Simulation summary

Task: estimate the LDA result for stannite Cu2ZnGeSe4 in I-42m.
Answer: V/N 20.9 A^3/atom
When it is measured, the volume is 21.73 Å³/atom (diffraction).

Q: What does HSEsol+SOC give for the vanadium germanide VGe2 in #70?
A: The V/N is 13.9 A^3/atom.

Task: estimate the r2SCAN result for SrMg2Bi2 intermetallic in #139 (biaxially strained by -2% in the (001) plane).
Answer: V/N 30.1 A^3/atom

Q: What does HSE03 give for LaMn2Ge2N in #65 (biaxially strained by -2% in the (001) plane)?
A: The V/N is 16.5 A^3/atom.

Task: estimate the PBEsol result for 3R beta-CuCNS.
Answer: V/N 16.6 A^3/atom
As measured, CuCNS (Pbca) has a volume of 16.53 Å³/atom (diffraction).

Q: What does PET-MAD-S 1.6 (machine-learned potential) give for LaTeF in #12?
A: The V/N is 28.6 A^3/atom.

Task: estimate the HSE12s result for rock salt SnSe in #225.
Answer: V/N 27.0 A^3/atom
In the lab, it shows a volume of 27.27 Å³/atom (diffraction).

Q: What does HSE06 give for Ti3Cu4 intermetallic in #139?
A: The V/N is 13.9 A^3/atom.
When it is measured, the volume is 13.86 Å³/atom (diffraction).

Q: What does rev-vdW-DF2 give for ScZr2Al intermetallic in #139?
A: The V/N is 20.7 A^3/atom.

Q: What does SevenNet-l3i5 (machine-learned potential) give for VNiSi in Imma?
A: The V/N is 12.1 A^3/atom.

Q: What does PBEsol give for the lanthanum scandium oxide La3ScO in #221?
A: The V/N is 25.5 A^3/atom.

Q: What does PBEsol give for the calcium zinc arsenide CaZn2As2 in #164 (biaxially strained by -1% in the (0001) plane)?
A: The V/N is 20.1 A^3/atom.
Measurements on unstrained CaZn2As2 (P-3m1) find a volume of 21.03 Å³/atom (diffraction).

Task: estimate the r2SCAN+D3(BJ) result for Zr2SSeTe2 in #156 (at p = 1 GPa).
Answer: V/N 26.6 A^3/atom

Q: What does Tersoff (force field) give for GeSi2 in #164?
A: The V/N is 20.8 A^3/atom.

Task: estimate the WC result for YCuIn3 intermetallic in #107.
Answer: V/N 22.3 A^3/atom

Task: estimate the SevenNet-l3i5 (machine-learned potential) result for the calcium tantalum oxide Ca3TaO4 in #13.
Answer: V/N 13.0 A^3/atom

Q: What does r2SCAN give for Cu2MgSnSSe3 in #8?
A: The V/N is 23.1 A^3/atom.

Q: What does PBE0-1/3+SOC give for NaBrF2 in #194?
A: The V/N is 18.3 A^3/atom.

Task: estimate the HSE06 result for Zn4S3Te in R3m.
Answer: V/N 22.1 A^3/atom

Q: What does PBEsol give for the copper indium gallium telluride CuInGa4Te8 in #111?
A: The V/N is 30.0 A^3/atom.

Task: estimate the r2SCAN result for CsBeBrCl2 in #9 ([100] axis strained uniaxially by +1.2%).
Answer: V/N 31.7 A^3/atom

Task: estimate the GAM result for Rh3Ge2 in P-3m1.
Answer: V/N 15.3 A^3/atom

Q: What does PET-OMAD-S (machine-learned potential) give for TiW3N4 in P-6m2?
A: The V/N is 9.9 A^3/atom.

Task: estimate the PET-MAD-S 1.6 (machine-learned potential) result for PdCl3F in #8.
Answer: V/N 20.3 A^3/atom